First-principles data

AM05 run on Hf4Pt3NiGe4 in R3m (remark: doubtful: it includes the strain energy of another functional's geometry) finished: formation energy = -0.91 eV per atom
HSE06 run on ZrTi₃N₂S₂ in P3m1, #156 finished: formation energy = -1.69 eV per atom
PBEsol run on PdCuSb₂ in P-3m1, #164 finished: formation energy = -0.24 eV per atom
revTPSS run on TlCu₃S₂ in P-3m1, #164 (remark: doubtful: it includes the strain energy of another functional's geometry) finished: formation energy = -0.08 eV per atom; vs lab value: TlCu3S2 (C2/m): formation enthalpy = -159 kJ/mol, or -0.275 eV/atom (298 K, EMF)
vdW-DF2 run on Sn₃PbGe₄Si₄ in P1, #1 (remark: doubtful: it includes the strain energy of another functional's geometry) finished: formation energy = 0.20 eV per atom
HSE06 run on Nb₆PtAu in Pm-3, #200 (remark: doubtful: it includes the strain energy of another functional's geometry) finished: formation energy = -0.32 eV per atom
r2SCAN run on RbCsPdC₂ in P3m1, #156 finished: formation energy = -0.09 eV per atom
HSE06 run on Cd5S3Te2 in Imm2 (remark: doubtful: it includes the strain energy of another functional's geometry) finished: formation energy = -0.68 eV per atom
optB88-vdW run on CsKH₂ in R3m, #160 finished: formation energy = -0.29 eV per atom
PBEsol run on SnMo2CGe2 in I-4m2 finished: formation energy = 0.45 eV per atom
WC run on MgP₄ in P2₁/c, #14 (remark: doubtful: it includes the strain energy of another functional's geometry) finished: formation energy = -0.33 eV per atom
HSE06 run on Cu2SnTe3 in Imm2 (remark: doubtful: it includes the strain energy of another functional's geometry) finished: formation energy = -0.25 eV per atom; vs lab value: Cu2SnTe3 (phase not stated): formation enthalpy = -118.7 kJ/mol (298 K, EMF)
LDA run on Al₂Sn₂Se₃S in Fmm2, #42 finished: formation energy = -0.65 eV per atom
MS2 run on CuAl2AsSe2 in I-4m2 (remark: doubtful: it includes the strain energy of another functional's geometry) finished: formation energy = -0.61 eV per atom
r2SCAN+rVV10 run on double half-Heusler Ti₂Ni₂InSb finished: formation energy = -0.56 eV per atom
r2SCAN run on TaCuSn in P63/mmc finished: formation energy = 0.16 eV per atom
PBEsol run on Ru₃NiSi₂ in P-4m2, #115 finished: formation energy = -0.19 eV per atom
PBEsol run on NaAgF6 in R-3 finished: formation energy = -1.31 eV per atom
TPSS run on W₃Ti in Ama2, #40 (remark: doubtful: it includes the strain energy of another functional's geometry) finished: formation energy = 0.06 eV per atom
MACE-MPA-0 (machine-learned potential) run on MgHg₂S₃ in Immm, #71 finished: formation energy = -0.41 eV per atom
LDA run on Nb₂TaMo₃ in P2/m, #10 (remark: doubtful: it includes the strain energy of another functional's geometry) finished: formation energy = -0.08 eV per atom
r2SCAN run on VNb₃C₂N₂ in P4/mmm, #123 finished: formation energy = -0.87 eV per atom
LAK run on Pt7Ag in Fm-3m (remark: doubtful: it includes the strain energy of another functional's geometry) finished: formation energy = 0.01 eV per atom
SCAN run on HfSi₂GeSe₈ in Cmm2, #35 (remark: doubtful: it includes the strain energy of another functional's geometry) finished: formation energy = -0.32 eV per atom
MS-B86bl run on LuScSe₂ in P4/mmm, #123 (remark: doubtful: the cell isn't fully relaxed) finished: formation energy = -1.54 eV per atom
PBEsol run on CsRbTe in P4/nmm, #129 finished: formation energy = -1.01 eV per atom
r2SCAN+SOC run on WAlSe2S2 in Cmmm finished: formation energy = -0.55 eV per atom
PBEsol run on Be₂CdSe₂Te in Cmc2₁, #36 finished: formation energy = -0.58 eV per atom
r2SCAN run on MgCaS2 in R-3m finished: formation energy = -2.06 eV per atom
TM run on Hg₂Zn₃S₅ in R3m, #160 (remark: doubtful: it includes the strain energy of another functional's geometry) finished: formation energy = -0.48 eV per atom
PBEsol run on FrRbKNaOBr2 in Imm2 finished: formation energy = -1.53 eV per atom
SevenNet-0 (machine-learned potential) run on Ta3Nb3Pt2 in R32 finished: formation energy = -0.40 eV per atom